Computed values

AuBi₂Sb (R3̄m, #166), neutral vacant Sb site (VSb), simulation box of 28 atoms / N12 / DOS within ~0.4 eV of EF: 0.486 states/eV per atom
V₇PbAl₄C₄ (Cm, #8), near configuration / DFT-PBEsol (remark: doubtful) / pair interaction energy (negative = attractive): -2.316 eV
Ru₅Co₂ (R3̄m, #166) / DFT-PBEsol / DOS within ~0.2 eV of EF: 1.181 states/eV per atom / spin polarization ratio near the Fermi energy: -15.90 % / Hill shear modulus: 169.3 GPa / VRH-averaged elastic modulus E: 427.3 GPa / elastic modulus C11: 578.6 GPa / elastic modulus C12: 193.2 GPa
Cs₂RbGaF₆ (Fm3̄m, #225), neutral vacant Rb site (VRb), simulation box of 40 atoms / DFT-PBEsol / theoretical largest Eg near the Fermi energy: 6.265 eV / theoretical energy of the lowest unoccupied state relative to the highest occupied state: 0.000 eV
WRh3 (P63/mmc), Ti substituting for W, 1 in 6 / hybrid DFT (HSE06) / energy of substitution: -2.06 eV
WNiSi (Pnma, #62), (001) facet, 3.5-Å-thick slab / SevenNet-l3i5 (machine-learned potential) / surface energy σ: 2.64 J m-2
Ca₂PtNiN (P4/mmm, #123), neutral vacant Ca site (VCa), pure-element reservoirs, 30-atom supercell / PET-OMat-S (machine-learned potential) / energy of formation: 3.70 eV
SrNi2ZnF8 (Cmmm) / r2SCAN+rVV10 / formation enthalpy: -2.77 eV per atom
Fe4CoGa2 (R-3m), Zn substituting for Fe (next to 3 Co, 7 Fe and 4 Ga), 1 in 16 / DFT (r2SCAN) / a: 4.103 Å / unit cell dimension c: 17.61 Å / doped-site bond distance d_avg, averaged over the 14 nearest neighbours: 2.710 Å / ΔV_atom/V_atom: 0.890 %
Ca₃Mg₂Al (P4/mmm, #123) / DFT (LDA) (remark: doubtful: it includes the strain energy of another functional's geometry) / formation enthalpy: -0.14 eV per atom
WCo₃ (I4/mmm, #139) / DFT-PBEsol / a: 3.550 Å / unit cell dimension c: 14.23 Å
ordered GaP₀.₈₇₅As₀.₁₂₅ (Fmm2, #42), Si atom occupying a Ga lattice site (SiGa) (site 4 of 4), 1 in every 24 substituted / DFT (r2SCAN) / a: 7.751 Å / b: 15.48 Å / unit cell dimension c: 10.93 Å / doped-site bond distance d_avg, averaged over the 4 nearest neighbours: 2.292 Å / ΔV_atom/V_atom: -0.250 %
ScZrIrAg (F4̄3m, #216), (110) facet, 4.7-Å-thick slab / optB88-vdW / theoretical E_gap: 0.00 eV
barium platinate (BaPtO₃) (P6₃mc, #186) / SevenNet-l3i5 (machine-learned potential) / atomic volume: 16.4 Å³/atom
In₂NAs (Pmc2₁, #26), (110) facet, 10.1-Å-thick slab / DFT-PBEsol / surface energy σ: 0.53 J m-2
HgSb₂S₂Cl₂ (C2/m, #12) / DFT-PBEsol / transverse acoustic velocity vT in polycrystalline form: 1.276 km/s / elastic Debye temperature θD: 142.6 K
Zr₃Ir₂PdAl₃ (P6̄2m, #189) / TM / theoretical E_gap: 0.00 eV
MnRhSb (F-43m) / SevenNet-l3i5 (machine-learned potential) / atomic volume: 19.0 Å³/atom; vs measured: volume = 19.34 Å³/atom (diffraction)
Zr₄Ag₃AuZn₈ (Imm2, #44) / hybrid DFT (HSE06) / DOS within ~0.4 eV of EF: 0.403 states/eV per atom / mixing enthalpy with respect to Cmcm ZrAuZn₂ and Cmcm ZrAgZn₂: 1.756 meV per atom
BaAg2InSe4 (I-42m), (100) surface, 10.8 Å film / hybrid DFT (HSE06) / work function φ: 6.00 eV
SrLa₄Te₅ (I4/mmm, #139), (100) facet, 4.5-Å-thick slab / DFT (r2SCAN) / work function φ: 2.63 eV
RbNaTlBi, (112̄0) surface slab, thickness ≈ 11 Å, indices referred to the ordered cell / hybrid DFT (HSE06) / valence band maximum below the vacuum level: 3.11 eV
kesterite-type copper zinc tin selenide, I atom occupying a Se lattice site (ISe), 1 in every 20 substituted / MS0 / theoretical energy of the lowest unoccupied state relative to the highest occupied state: 0.000 eV
ScRuCoP₂ (I4̄m2, #119) / MACE-MPA-0 (machine-learned potential) / formation enthalpy: -0.94 eV per atom
CoPtNi₂ (I4̄m2, #119), (100) facet, 5.4-Å-thick slab / HISS (remark: doubtful: it includes the strain energy of another functional's geometry) / surface energy σ: 1.42 J m-2
HfAuAg, (110) surface slab, roughly 8 Å in thickness, outermost Ag sites occupied by Cd / DFT (LDA) / DOS within ~0.2 eV of EF: 0.684 states/eV per atom
YCu₃O₄ (Pm3̄n, #223), P atom occupying an O lattice site (PO), 1 in every 16 substituted / WC (remark: doubtful: it includes the strain energy of another functional's geometry) / energy of substitution: 4.06 eV
cinnabar (HgS) (P3221), Ge substituting for S, 1 in 12 / CAM-B3LYP / theoretical energy of the lowest unoccupied state relative to the highest occupied state: 3.848 eV
NiAl2O4 (I41/amd), Hf substituting for Al, 1 in 8 / DFT-PBEsol / unit cell dimension c: 8.115 Å / doped-site bond distance d_avg, averaged over the 6 nearest neighbours: 2.083 Å / ΔV_atom/V_atom: 3.603 %
ordered Mg₀.₅Cd₀.₅S₀.₇₅Se₀.₂₅ (Cm, #8), neutral vacant Mg site (VMg) (next to 3 S and 1 Se), simulation box of 32 atoms / r2SCAN+rVV10 / total spin magnetic moment of the cell: 2 μB / maximum local spin moment: 0.320 μB
Ca₃MgO₄ (Pmmm, #47), Li atom occupying a Mg lattice site (LiMg), 1 in every 4 substituted / r2SCAN+D3(BJ) (remark: doubtful: the moment doesn't fit the electron count, so bands are partly filled on this k-mesh) / total spin magnetic moment of the cell: 0.677 μB / maximum local spin moment: 0.062 μB
YRu₂GeSi (I4mm, #107), (100) facet, 6.2-Å-thick slab / PET-OMat-S (machine-learned potential) / surface energy σ: 2.01 J m-2